{"compound": "Fr2CdH4", "space_group": "I4/mmm", "method": "SOGGA", "frequency of the lowest Γ-point optical mode (negative values denote imaginary frequencies) [cm^-1]": 23.58, "relative permittivity εr (electronic contribution, averaged over directions)": 5.418, "directionally averaged long-wavelength refractive index": 2.328, "refractive index difference ne − no": -0.240}
{"compound": "roquesite (copper indium disulfide)", "system": "+2% (001) biaxial strain", "method": "PET-MAD-S 1.6 (machine-learned potential)", "frequency of the lowest Γ-point optical mode (negative values denote imaginary frequencies) [cm^-1]": 65.33}
{"compound": "Sn2Ge5C", "space_group": "Cmm2", "method": "LDA", "frequency of the lowest Γ-point optical mode (negative values denote imaginary frequencies) [cm^-1]": 67.63}
{"compound": "ScY2P", "space_group": "R-3m", "method": "PBEsol", "frequency of the lowest Γ-point optical mode (negative values denote imaginary frequencies) [cm^-1]": 81.63, "ab-plane electron-phonon resistivity at 300 K [μΩ cm]": 83.52, "phonon-limited resistivity along the c axis at 300 K [μΩ cm]": 79.42, "λe-ph": 0.478, "electronic mean free path at T = 300 K [nm]": 2.357}
{"compound": "Bi3GaO", "space_group": "Pm-3m", "method": "vdW-DF3-opt1", "frequency of the lowest Γ-point optical mode (negative values denote imaginary frequencies) [cm^-1]": -41.28}
{"compound": "SnN", "space_group": "P-62m", "method": "HSE06", "frequency of the lowest Γ-point optical mode (negative values denote imaginary frequencies) [cm^-1]": 74.59}
{"compound": "Ca3ZnN2O", "space_group": "P4/mmm", "method": "MACE-MPA-0+D3(BJ) (machine-learned potential)", "frequency of the lowest Γ-point optical mode (negative values denote imaginary frequencies) [cm^-1]": 116.2}
{"compound": "Zr3Co", "space_group": "Cmcm", "method": "PET-OMAD-S (machine-learned potential)", "frequency of the lowest Γ-point optical mode (negative values denote imaginary frequencies) [cm^-1]": 77.23}
{"compound": "8H-carborundum", "space_group": "P6_3mc", "system": "at p = 4 GPa", "method": "r2SCAN+D4", "frequency of the lowest Γ-point optical mode (negative values denote imaginary frequencies) [cm^-1]": 115.3, "relative permittivity εr (electronic contribution, averaged over directions)": 6.535, "directionally averaged long-wavelength refractive index": 2.556, "refractive index difference ne − no": 0.031, "experimental value": "SiC (6H, P63mc) at ambient pressure: refractive index 2.655; SiC (8-layer polytype, P63mc): size of the birefringence 0.0377 (doped, at 584 nm, interference fringes in a prism); SiC (phase not stated) at ambient pressure: electronic permittivity 6.7 (approximate)"}
{"compound": "SbNS2F6", "space_group": "C2/m", "method": "PBEsol+D3(BJ)", "frequency of the lowest Γ-point optical mode (negative values denote imaginary frequencies) [cm^-1]": 66.88}
{"compound": "Cu2AlBSe4", "space_group": "I-4", "system": "+3% uniaxial strain along [001]", "method": "HSE06", "frequency of the lowest Γ-point optical mode (negative values denote imaginary frequencies) [cm^-1]": 69.39}
{"compound": "ordered WSe0.25Te1.75", "space_group": "Cm", "system": "uniaxially strained by -1.6% along [001]", "method": "r2SCAN+rVV10", "frequency of the lowest Γ-point optical mode (negative values denote imaginary frequencies) [cm^-1]": 21.18}
{"compound": "Mg5Co", "space_group": "P4/mmm", "method": "PBEsol", "frequency of the lowest Γ-point optical mode (negative values denote imaginary frequencies) [cm^-1]": 87.79, "ab-plane electron-phonon resistivity at 300 K [μΩ cm]": 7.085, "phonon-limited resistivity along the c axis at 300 K [μΩ cm]": 6.683, "λe-ph": 0.184, "electronic mean free path at T = 300 K [nm]": 19.18}
{"compound": "AgAl7", "space_group": "P4/mmm", "method": "PBEsol", "frequency of the lowest Γ-point optical mode (negative values denote imaginary frequencies) [cm^-1]": 72.40}
{"compound": "BeZn3S4", "space_group": "Amm2", "method": "PBEsol", "frequency of the lowest Γ-point optical mode (negative values denote imaginary frequencies) [cm^-1]": 74.30, "relative permittivity εr (electronic contribution, averaged over directions)": 5.900, "directionally averaged long-wavelength refractive index": 2.429}
{"compound": "WCuNi2", "space_group": "I-4m2", "method": "MACE-MPA-0 (machine-learned potential)", "frequency of the lowest Γ-point optical mode (negative values denote imaginary frequencies) [cm^-1]": 135.6}
{"compound": "α-lithium aluminium oxide", "method": "PBEsol", "frequency of the lowest Γ-point optical mode (negative values denote imaginary frequencies) [cm^-1]": 255.7, "mean κ_lat (T = 300 K) [W m-1 K-1]": 23.90, "κph(300 K) perpendicular to the c axis [W m-1 K-1]": 30.70, "lattice thermal conductivity parallel to c (300 K) [W m-1 K-1]": 10.30, "average κL at 300 K (isotopically pure) [W m-1 K-1]": 24.88, "experimental value": "LiAlO2 (P41212): thermal conductivity 13.5 W/(m K) (300 K, experimental value quoted from Ortiz et al.)"}
{"compound": "TaPt2S3Se3", "space_group": "P3m1", "method": "r2SCAN+D3(BJ)", "frequency of the lowest Γ-point optical mode (negative values denote imaginary frequencies) [cm^-1]": 22.00}
{"compound": "LaIr5Al2", "space_group": "I4/mmm", "system": "with the lattice vectors of LaPt5Al2", "method": "PBEsol", "frequency of the lowest Γ-point optical mode (negative values denote imaginary frequencies) [cm^-1]": 29.92}
{"compound": "platinum digermanide (PtGe2)", "space_group": "Fm-3m", "system": "with the lattice vectors of PtSn2", "method": "r2SCAN", "frequency of the lowest Γ-point optical mode (negative values denote imaginary frequencies) [cm^-1]": 70.92}
{"compound": "HgZnSeTe", "space_group": "P3m1", "method": "Stillinger-Weber (force field)", "frequency of the lowest Γ-point optical mode (negative values denote imaginary frequencies) [cm^-1]": 22.48}
{"compound": "PdNi2InSb", "space_group": "P3m1", "system": "at p = 5 GPa", "method": "PBEsol", "frequency of the lowest Γ-point optical mode (negative values denote imaginary frequencies) [cm^-1]": 93.46}
{"compound": "hcp elemental ruthenium", "space_group": "P6_3/mmc", "system": "uniaxially strained by -1.5% along [0001]", "method": "r2SCAN", "frequency of the lowest Γ-point optical mode (negative values denote imaginary frequencies) [cm^-1]": 204.1}
{"compound": "Y5AlN6", "space_group": "Cmmm", "method": "HSE06", "frequency of the lowest Γ-point optical mode (negative values denote imaginary frequencies) [cm^-1]": -315.7}
{"compound": "BN", "space_group": "F-43m", "system": "+3.6% uniaxial strain along [001]", "method": "PET-OMAD-S (machine-learned potential)", "frequency of the lowest Γ-point optical mode (negative values denote imaginary frequencies) [cm^-1]": 988.7}
{"compound": "Al2B3N5", "space_group": "Imm2", "system": "-1% (001) biaxial strain", "method": "PBEsol", "frequency of the lowest Γ-point optical mode (negative values denote imaginary frequencies) [cm^-1]": 240.4, "mean κ_lat (T = 300 K) [W m-1 K-1]": 117.6, "average κL at 300 K (isotopically pure) [W m-1 K-1]": 122.2}
{"compound": "epsilon-tricobalt nitride", "method": "PET-OMat-S (machine-learned potential)", "frequency of the lowest Γ-point optical mode (negative values denote imaginary frequencies) [cm^-1]": 135.9}
{"compound": "ordered Ga0.5Al0.5P", "space_group": "P3m1", "system": "sheared by +1.2% between the [1-100] and [0001] axes", "method": "r2SCAN", "frequency of the lowest Γ-point optical mode (negative values denote imaginary frequencies) [cm^-1]": 98.72, "mean κ_lat (T = 300 K) [W m-1 K-1]": 56.55, "κph(300 K) perpendicular to the c axis [W m-1 K-1]": 61.42, "lattice thermal conductivity parallel to c (300 K) [W m-1 K-1]": 46.83, "average κL at 300 K (isotopically pure) [W m-1 K-1]": 57.90}
{"compound": "MgCdSi2P4", "space_group": "I-4", "system": "+2.4% biaxial strain in the (001) plane", "method": "r2SCAN", "frequency of the lowest Γ-point optical mode (negative values denote imaginary frequencies) [cm^-1]": 92.96}
{"compound": "α-cristobalite germanium(IV) oxide", "system": "-1% (100) biaxial strain", "method": "PBEsol", "frequency of the lowest Γ-point optical mode (negative values denote imaginary frequencies) [cm^-1]": 70.58, "relative permittivity εr (electronic contribution, averaged over directions)": 3.017, "directionally averaged long-wavelength refractive index": 1.737, "experimental value": "unstrained GeO2 (P42/mnm): electronic permittivity 4.4 (along c); unstrained GeO2 (amorphous): refractive index 1.6176 (at 486 nm)"}
{"compound": "MgHgZnS3", "space_group": "Pmm2", "method": "PET-OMat-S (machine-learned potential)", "frequency of the lowest Γ-point optical mode (negative values denote imaginary frequencies) [cm^-1]": 25.81, "mean κ_lat (T = 300 K) [W m-1 K-1]": 2.607, "average κL at 300 K (isotopically pure) [W m-1 K-1]": 2.680}
{"compound": "MnPdCuGe2", "space_group": "I-4m2", "method": "HSE03", "frequency of the lowest Γ-point optical mode (negative values denote imaginary frequencies) [cm^-1]": 29.55}